DFT results

| compound | symmetry | system | theory | remark | result | measured |
|---|---|---|---|---|---|---|
| Sr3Ti2ZrO9 | P4/mmm | at 8 GPa | rigid-ion Morse (force field) | - | volume 12.4 Å³/atom | - |
| Ba2LaNbO6 | C2/m | - | SevenNet-0 (machine-learned potential) | - | volume 16.7 Å³/atom | volume 16.10 Å³/atom (diffraction) |
| oP10-iron tetraboride | - | at 10 GPa | PET-OMAD-S (machine-learned potential) | - | volume 6.8 Å³/atom | FeB4 (Pnnm) at ambient pressure: volume 7.28 Å³/atom (diffraction) |
| Ta2WC3 | P-3m1 | - | WC | doubtful: it includes the strain energy of another functional's geometry | formation energy -0.39 eV/atom | - |
| CoVN2 | R-3m | - | DFT (PBEsol) | - | magnetic moment 0.38 μB/atom | - |
| wurtzite indium nitride | P6_3mc | - | SevenNet-0 (machine-learned potential) | - | volume 16.1 Å³/atom | volume 15.39 Å³/atom (diffraction) |
| Y2GeHfO7 | Cm | - | DFT (PBE) | - | formation energy -3.03 eV/atom | - |
| GaAlAsBi | I2_12_12_1 | -2% biaxial strain in the (001) plane | DFT (r2SCAN) | - | energy relative to the unstrained cell 6.470 meV/atom; mean in-plane stress, positive in tension -1.942 GPa | - |
| GeSi7 | Cmm2 | at 4.5 GPa | DFT (PBE) | - | longest distance from Si to its first shell of neighbours 2.413 Å; change in volume -5.053 % | - |
| WAg | Pm-3m | at 4 GPa | EAM (force field) | - | volume 16.3 Å³/atom | - |
| zinc gallium selenide | - | 2D form | DFT (r2SCAN) | - | ionization potential 5.05 eV | - |
| CdHgCl2Br2 | P2_1/m | +0.8% uniaxial strain along [010] | PBE+D3(BJ) | - | energy relative to the unstrained cell 0.102 meV/atom; uniaxial stress, positive in tension 0.196 GPa | - |
| InAlPSb | R3m | - | DFT (r2SCAN) | - | elastic Debye temperature 298.8 K | - |
| W3Ni | Pm-3m | - | PET-OMat-S (machine-learned potential) | - | bulk modulus 282 GPa | - |
| PtPdSe4 | P2_1/c | +3% biaxial strain in the (001) plane | rev-vdW-DF2 | - | volume 21.3 Å³/atom | - |
| HZO | Pc | +2.4% uniaxial strain along [010] | DFT (PBEsol) | - | hole mass (harmonic mean over directions) 2.204 m_e; energy relative to the unstrained cell 5.851 meV/atom; uniaxial stress, positive in tension 7.112 GPa | - |
| PtNiGeSi | P2_1/m | +3% uniaxial strain along [100], other dimensions held | MACE-MPA-0 (machine-learned potential) | - | energy relative to the unstrained cell 8.933 meV/atom; uniaxial stress, positive in tension 6.221 GPa | - |
| NaAu2Ag2P4 | P-3m1 | - | PET-OMat-S (machine-learned potential) | without LO-TO splitting | highest zone-center phonon 581 cm-1 | - |
| In2SeS | P63mc | - | PET-MAD-S 1.6+D3(BJ) (machine-learned potential) | - | shear modulus (Hill average) 16.22 GPa; Young's modulus (Hill average) 41.51 GPa; elastic constant C11 73.90 GPa; elastic constant C12 26.79 GPa; elastic constant C13 12.86 GPa; elastic constant C33 43.67 GPa | - |
| 1T-titanium diselenide | - | at 0.5 GPa | PBE+D3(BJ) | - | change in volume -1.119 % | - |
| CuPF4 | R-3m | - | TPSS | doubtful | hole mass (harmonic mean over directions) 2.172 m_e | - |
| SnSi2C3 | I-4m2 | -2.4% biaxial strain in the (001) plane | MACE-MPA-0+D3(BJ) (machine-learned potential) | - | energy relative to the unstrained cell 12.04 meV/atom; mean in-plane stress, positive in tension -6.902 GPa | - |
| GaAlP2 | P3m1 | +1.6% uniaxial strain along [0001], other dimensions held | DFT (r2SCAN) | - | lowest optical phonon at the zone centre (negative if imaginary) 101.3 cm⁻¹ | - |
| GeHfO4 | P2_1 | - | SevenNet-0 (machine-learned potential) | - | shear modulus (Hill average) 18.34 GPa; Young's modulus (Hill average) 51.88 GPa; Poisson's ratio (Hill average) 0.415; longitudinal speed of sound in a polycrystal 6.077 km/s; transverse speed of sound in a polycrystal 2.321 km/s; elastic Debye temperature 265.9 K | - |
| HfTi3N4 | Cmmm | - | PET-OMat-S (machine-learned potential) | - | volume 10.2 Å³/atom | - |
| Ru4GeSi3 | R3 | - | SCAN | - | calculated band gap 0.29 eV | - |
| vanadium diselenide | - | 2D form | DFT (PBEsol) | - | mean distance to the nearest neighbour 2.460 Å; height between the outermost atoms 3.159 Å; lattice constant a 3.266 Å; mean distance from the V site to its 6 nearest neighbours 2.460 Å | - |
| FeNi2 | Cmmm | +1.5% biaxial strain in the (100) plane | DFT (PBE) | - | magnetic moment 1.34 μB/atom | unstrained FeNi2 (alloy, Fm-3m): saturation moment per atom 1.444 μB (2 K, SQUID) |
| MnFeIn4O8 | F-43m | - | AM05 | not the ground state; doubtful | density of states within about 0.4 eV of the Fermi level 0.243 states/eV per atom; spin polarisation near the Fermi level -90.25 % | - |
| Al2SnO5 | Cmcm | -0.8% biaxial strain in the (001) plane | MACE-MPA-0 (machine-learned potential) | - | volume 11.2 Å³/atom | - |
| TaCrN2 | P4/mmm | - | DFT (PBEsol) | doubtful | mean Fermi velocity 6.233 10⁵ m/s | - |
| Cs2Pb2Cl3Br3 | P4mm | - | PBEsol+D3 | - | calculated smallest direct gap 1.683 eV | CsPbBr1.5Cl1.5 (alloy, Pnma): band gap 2.6 eV (diffuse reflectance) |